V4InC2Sb (P-6m2) was studied in LDA, where its average volume per atom equals 12.8 Å3/atom. NbTaK2O6 (Imm2, orthorhombic) (+2% (010) biaxial strain, out-of-plane dimension fixed) was studied in HSE06, where its calculated lowest direct bandgap equals 3.703 eV. Measurements on GeCu2O4 (I41/amd) find an ordered moment of 0.89 μB (for Cu, 2 K, neutron powder diffraction). GeCu2O4 (Fddd, orthorhombic) was studied in r2SCAN, where its maximum local spin moment equals 0.687 μB. Within WC, PrAuPb (P63mc) is found to have a density of states N(E) averaged over approximately EF ± 0.2 eV of 1.997 states/eV per atom, a spin polarization near the Fermi level of 69.24 % and a maximum local spin moment of 2.515 μB. AgPtZn2 (P4/mmm, tetragonal) was studied in r2SCAN, where its density of states N(E) averaged over approximately EF ± 0.2 eV equals 0.211 states/eV per atom, its direction-averaged Drude plasma frequency equals 7.345 eV, its ωp (basal plane) equals 6.667 eV, its c-axis Drude plasma frequency equals 8.541 eV, its directionally averaged resistivity–mean free path product equals 11.94 10⁻¹⁶ Ω m² and its ρλ perpendicular to the c-axis equals 13.94 10⁻¹⁶ Ω m². Within HSE06, ZnNiPtHf (F-43m, cubic) is found to have a formation energy of -0.72 eV/atom. Mg5CaSe6 (C2/m, monoclinic) was studied in PBEsol, where its static dielectric constant equals 17.5. Within GW (G₀W₀@HSE06), HfSn2SiO6 (R3, rhombohedral) is found to have a calculated lowest direct bandgap of 5.043 eV. Ni2LaSi2 (I4/mmm, tetragonal) was studied in optB86b-vdW, where its average volume per atom equals 16.2 Å3/atom. NiPdZn2 (P4/mmm, tetragonal) was studied in r2SCAN, where its softest optical mode frequency at q = 0 (negative if unstable) equals 114.7 cm-1. In2MgCaI6 (Pm, monoclinic) was studied in mBJ, where its harmonic average of the effective mass of holes over crystal directions equals 0.814 m_e. Within rVV10, ordered LaGa0.5Al0.5 (R3m, rhombohedral) (remark: without LO-TO splitting) is found to have a highest phonon wavenumber at q = 0 (without LO–TO splitting) of 253 cm-1. Within LDA, Pb2Li2PSb (R3m, rhombohedral) is found to have an average volume per atom of 25.6 Å3/atom. ReRb2CsO4 (I-4, tetragonal) ((001)-plane biaxial strain: +0.8%) was studied in r2SCAN, where its lattice strain Δd/d0 of the (001) planes equals -1.315 %. Within v2-sregTM, PdScAs (F-43m, cubic) is found to have a CBM effective mass of 0.87 m_e. As measured, MgTe (zincblende, F-43m) has a band gap of 3.4 eV (direct, low temperature). Within rev-vdW-DF2, MgTe (magnesium telluride) (P4/nmm, tetragonal) is found to have a calculated E_gap of 1.82 eV. Within r2SCAN+rVV10, NiC2N2SeS (Cm, monoclinic) (+3% uniaxial strain parallel to [010]) is found to have a unit-cell parameter a of 10.49 Å, a lattice parameter b of 3.800 Å, a c lattice constant of 6.039 Å, a crystal density of 3.147 g/cc, an avg. NN distance rNN of 1.431 Å and a minimum first-shell coordination distance d_min of N of 1.162 Å. Zr2AlSiGe (Imm2) was studied in optPBE-vdW, where its density of states N(E) averaged over approximately EF ± 0.2 eV equals 0.436 states/eV per atom. Ga2Cs2As2O (C2/m, monoclinic) was studied in PBEsol, where its G_VRH equals 20.24 GPa, its Hill-averaged Young's modulus equals 49.66 GPa, its Poisson's ratio νH in the Hill approximation equals 0.227, its polycrystalline longitudinal elastic wave velocity vl equals 3.305 km/s and its transverse acoustic velocity vT in polycrystalline form equals 1.965 km/s. Within r2SCAN, PtLuGe3 (I4mm, tetragonal) is found to have a formation energy of -0.45 eV/atom. Within PBEsol, GaSiSb (P-3m1, trigonal) (at the lattice parameters of GaGeSb) is found to have a density of states N(E) averaged over approximately EF ± 0.2 eV of 0.065 states/eV per atom. Ag2RuZr (P4/mmm, tetragonal) was studied in PET-OMat-S (machine-learned potential), where its softest optical mode frequency at q = 0 (negative if unstable) equals 111.4 cm-1. Within LDA, W2GaP (P4mm) is found to have a softest optical mode frequency at q = 0 (negative if unstable) of 134.4 cm-1. InMgI2Cl (P4/mmm, tetragonal) was studied in HSE06, where its average volume per atom equals 33.3 Å3/atom. Bi2O2S (bismuth oxysulfide) (Pnnm, orthorhombic) (at 12 gigapascals) was studied in PBEsol (remark: doubtful), where its static dielectric constant equals 58.3. Li2CaBaP2 (P-3m1, trigonal) was studied in HISS, where its calculated E_gap equals 1.64 eV. WPt2Cu (Pmmm) was studied in optB88-vdW, where its formation energy equals -0.19 eV/atom. Within PBEsol, GaNi2La2As (P-6m2, hexagonal) is found to have a bulk modulus K of 93 GPa. Within PET-OMat-S (machine-learned potential), Ta3AgAu2 (C2/m) is found to have an average volume per atom of 17.6 Å3/atom. AlSiCN (P3m1) was studied in HSE06, where its calculated lowest direct bandgap equals 5.389 eV. Within r2SCAN, MnK2I5Br (I4mm, tetragonal) is found to have a formation energy of -1.19 eV/atom. Within GW (G₀W₀@r2SCAN), Cd4ZnBeSe6 (Cm, monoclinic) (at the lattice parameters of BeZnCd4S6) is found to have a calculated lowest direct bandgap of 2.661 eV.